Computed values

Calculations on FeRhCoSi (F-43m) with r2SCAN yield an average volume per atom of 12.2 Å^3/atom.
With PBEsol+DMFT, we obtain for Nb2Ag (C2/m) a maximum PM-phase persistent d-shell moment of 0.119 μB, a maximum instantaneous local moment of a d shell of 1.748 μB and a quasiparticle mass enhancement of 1.105.
Experiment gives unstrained Sn (I41/amd) a volume of 27.06 Å³/atom (298 K, diffraction). With HSE12s, we obtain for white tin (Sn) (under uniaxial strain of -3.6% in the [100] direction) an average volume per atom of 27.0 Å^3/atom.
Calculations on MoWSe4 (P-6m2) with RPA@PBEsol (remark: doubtful: it includes the strain energy of another functional's geometry) yield a formation energy per atom of -0.70 eV per atom.
Calculations on wurtzite BeTe (P6_3mc) with GFN1-xTB (tight binding) yield an average volume per atom of 21.4 Å^3/atom.
With PBEsol, we obtain for CoGe2 (Fm-3m) an average volume per atom of 14.5 Å^3/atom.
With r²SCAN+D3(BJ), we obtain for AlPSiSe (P3m1) a ρ of 3.046 g/cm³, a nearest-neighbor distance averaged over all atoms of 2.349 Å, a lattice constant a of 3.621 Å, a unit cell dimension c of 7.921 Å and a mean distance between the phosphorus site and the 3 closest atoms of 2.303 Å.
Calculations on Y3InN (Pm-3m) with AM05+U yield a mean density of states in a window of roughly ±0.2 eV centred on EF of 0.382 states/eV per atom.
Calculations on Mg2Cd5Te7 (Imm2) with r2SCAN yield a harmonic mean of the directional hole effective masses of 0.342 mₑ, a G_Hill of 13.88 GPa, a Hill-averaged Young's modulus of 37.27 GPa, a ν (Hill average) of 0.342, a longitudinal sound velocity vl (polycrystalline) of 3.361 km s⁻¹ and a transverse wave speed cT in a polycrystalline solid of 1.646 km s⁻¹.
Calculations on W2IrRh (I4/mmm) with r2SCAN yield an ab-plane electron-phonon resistivity at 300 K of 7.799 μΩ-cm, a ρph(300 K) along c of 8.354 μΩ-cm, a λ of 0.358 and a conduction-electron mean free path at 300 K of 12.53 nm.
With BEEF-vdW, we obtain for alpha-CF4 (C2/c) (under an applied pressure of 4 GPa) a minimum optical phonon frequency ω_min at the Γ point (imaginary modes negative) of 71.46 cm⁻¹.
With PBEsol, we obtain for Hg5S4Se (I4/mmm) a mean density of states in a window of roughly ±0.2 eV centred on EF of 0.463 states/eV per atom, a G_Hill of 22.54 GPa, a Hill-averaged Young's modulus of 61.69 GPa, a second-order elastic constant C11 of 110.6 GPa, a second-order elastic constant C12 of 63.70 GPa and a second-order elastic constant C13 of 63.13 GPa.
Calculations on ZnHg3S2Te2 (R3m) with PET-MAD-S 1.6 (machine-learned potential) (remark: without LO-TO splitting) yield an ω_max(Γ) of 272 cm⁻¹.
With HSE06, we obtain for KTlPb2Cl6 (R3) a calculated minimum vertical band gap of 3.839 eV.
With r²SCAN+D3(BJ)-ATM, we obtain for LaLuCu2O2S2 (P4mm) a formation energy per atom of -2.26 eV per atom.
Calculations on BaSr3H4P4 (Imm2) with HSE06 yield a formation energy per atom of -0.77 eV per atom.
With AM05, we obtain for Ca2LaTaO6 (R-3) a harmonic mean of the directional hole effective masses of 2.789 mₑ.
Calculations on CaAl2GaSi (I4mm) with HSE06 yield a calculated bandgap energy of 0.00 eV.
Calculations on CaPtMnSi2 (I-4m2) with PET-OMat-S (machine-learned potential) yield an average volume per atom of 16.5 Å^3/atom.
With HSE06, we obtain for Co3Cu (P4/mmm) (remark: doubtful: the run may have ended in a false, metastable or unconverged electronic or spin state; without LO-TO splitting) an ω_max(Γ) of 284 cm⁻¹.
Calculations on RbIF6 (R-3m) with r2SCAN yield a harmonic mean of the directional hole effective masses of 3.639 mₑ.
With r2SCAN, we obtain for Al2O3 (P6_3/mmc) (under an applied pressure of 8 GPa) a ΔV/V of -3.121 %.
Calculations on LiPr2O3H (Immm) with LDA+U yield a net magnetic moment μ of 0.57 μB/atom.
Calculations on K2TlCl3 (Immm) (under biaxial strain of +1.5% in the (100) plane, other dimensions fixed) with PBEsol yield a minimum optical phonon frequency ω_min at the Γ point (imaginary modes negative) of 43.62 cm⁻¹.
Calculations on MgGa2SnN4 (I-42m) with HSE06 yield a calculated bandgap energy of 2.44 eV.
Calculations on La2O (P6_3mc) with HSE06 yield a calculated bandgap energy of 0.00 eV.
With PET-MAD-S 1.6 (machine-learned potential), we obtain for Na2Pt3Te4 (Fmmm) (remark: without LO-TO splitting) an ω_max(Γ) of 203 cm⁻¹.
As measured, unstrained NiSn (P63/mmc) has a volume of 18.18 Å³/atom (diffraction). With HSE06, we obtain for NiSn (P6_3/mmc) (under uniaxial strain of -1.5% in the [0001] direction) an average volume per atom of 16.8 Å^3/atom.
With PBEsol, we obtain for WPtAg (P4/nmm) (-1.2% biaxial strain in the (001) plane) a mean density of states in a window of roughly ±0.2 eV centred on EF of 0.441 states/eV per atom, an E_strain of 5.997 meV/atom and an average in-plane stress (tensile positive) of -5.039 GPa.
With PBEsol, we obtain for SrCaY2Au4Zn4 (C2/m) a mean bond length at the Sr site for 14-fold coordination of 3.389 Å and a mean bond length at the Ca site for 14-fold coordination of 3.365 Å.
With MACE-MPA-0 (machine-learned potential), we obtain for Cs2OsZnC6N6 (Fm-3m) a G_Hill of 8.60 GPa, a Hill-averaged Young's modulus of 24.64 GPa, a second-order elastic constant C11 of 74.81 GPa, a second-order elastic constant C12 of 52.74 GPa, a second-order elastic constant C44 of 7.28 GPa and a ν (Hill average) of 0.432.
Calculations on LiSrP (P63/mmc) with PBEsol yield an average volume per atom of 21.5 Å^3/atom.